First-principles data

[r²SCAN] Co3P (I-4, no. 82), same cell size and shape as Mn3P: computed band gap = 0.00 eV
[PBEsol] ZrPt6Cu (P4/mmm, no. 123): computed band gap = 0.00 eV
[LDA] SnF2 (P4/nmm, no. 129): computed band gap = 2.86 eV
[rSCAN] SrCa2NP (P4/mmm, no. 123): computed band gap = 0.64 eV
[HSE06] La2CdPtO6 (R-3): computed band gap = 3.47 eV
[PBEsol] Hf2TiO (Cc, no. 9): computed band gap = 0.00 eV
[r²SCAN] ZnAl3AsTe4 (P1, no. 1): computed band gap = 2.04 eV
[PBEsol] TiAgBr6 (P-1, no. 2): computed band gap = 0.00 eV
[AM05] NbMo4 (C2/m, no. 12): computed band gap = 0.00 eV
[r²SCAN] Rh8Au (I4/mmm, no. 139), (001) plane strained biaxially by -1%: computed band gap = 0.00 eV
[HSE06] Mg2CrN3 (C2/c, no. 15): computed band gap = 1.24 eV
[B3PW91] trirutile ZnTa2O6, (100) plane strained biaxially by +1.5%: computed band gap = 4.64 eV [expt.: unstrained ZnTa2O6 (Pbcn): band gap = 4.36 eV]
[HSEsol+SOC] Pb2ZrTaO6 (Fm-3m, no. 225): computed band gap = 0.00 eV
[HSE06] Rb2NaCoH6 (P-3m1), +2.4% shear strain between [0001] and [1-100]: computed band gap = 4.18 eV
[r²SCAN] LaIrCu (Imma, no. 74): computed band gap = 0.00 eV
[PBEsol] LiFeBr2I2 (C2, no. 5), (001) in-plane biaxial strain of +1.5%, no out-of-plane cell relaxation: computed band gap = 0.82 eV
[MS-PBEl] BiTiO3 (P6_3/mmc, no. 194), same cell size and shape as GdTiO3: computed band gap = 0.00 eV
[r2SCAN+D3(BJ)] OsO2F4 (P6_1, no. 169): computed band gap = 2.42 eV
[mBEEF] Mg3Pb4S3Se4 (R3m, no. 160): computed band gap = 0.67 eV
[evGW@r2SCAN] KInP2S7 (C2, no. 5), under 1 GPa pressure: computed band gap = 4.05 eV
[HSE06] Zn4Hg3Se3Te4 (R3m), +2% biaxial strain in the (0001) plane: computed band gap = 0.33 eV
[HSE06] LaCuAl (P-6m2): computed band gap = 0.00 eV
[r2SCAN-L] W6Ni7 (R-3m, no. 166), (0001) in-plane biaxial strain of +1.5%, no out-of-plane cell relaxation: computed band gap = 0.00 eV
[r2SCANh] 2H-YCuO2 (P6_3/mmc, no. 194), (0001) plane strained biaxially by -3%: computed band gap = 3.74 eV [expt.: unstrained YCuO2 (phase not stated): optical gap = 3.5 eV]
[HSE06] BaScAgSe3 (P2_1/m, no. 11), (001) plane strained biaxially by +0.8%: computed band gap = 1.54 eV
[HSE06] YPd2Ge2 (I4/mmm, no. 139): computed band gap = 0.00 eV
[HSE06] Cd3HgSeS3 (Ima2): computed band gap = 1.42 eV
[LDA] Sc6Co2Ru3 (Immm, no. 71): computed band gap = 0.00 eV
[LC-ωPBE+SOC] Ba2AuP (R3m, no. 160): computed band gap = 5.24 eV
[HSE06] PbSnO3 (R-3, no. 148), +4.5% [1-100] uniaxial strain: computed band gap = 3.90 eV [expt.: unstrained PbSnO3 (Fd-3m): band gap = 2.8 eV (powder, UV-vis diffuse reflectance)]
[PBEsol] CuGaCl3Br (P1): computed band gap = 1.98 eV
[GW (G0W0@PBE)] ScF3 (Pm-3m): computed band gap = 11.10 eV